Simulation summary

We ran DFT-r2SCAN on Er2Ni2Al [Immm] (remark: 4f moments left out) and found that its magnetic moment per atom is 0.00 Bohr magnetons per atom.
When HfSiO4 [I41/amd] is calculated with DFT-r2SCAN, the optical dielectric constant calculated with r2SCAN is 3.71. Experimentally, HfSiO4 (phase not stated) has an electronic permittivity of 3.8.
We ran r2SCAN+rVV10 on Ta-terminated TaN(10−12) (tungsten carbide structure) with a Pb(001) overlayer and found that its ideal work of separation is 2.16 J/m2, its interfacial work of adhesion (bounded above by 2γ of the metal) is 0.933 J/m2, its contact angle is 0 ° and its film–substrate separation is 2.15 angstrom.
We ran DFT-r2SCAN on quaternary Heusler MnCoNiSn [F-43m, No. 216] and found that its magnetic moment per atom is 1.50 Bohr magnetons per atom. When it is measured, the saturation moment per atom is 1.2 μB (5 K, magnetisation isotherm to 50 kOe).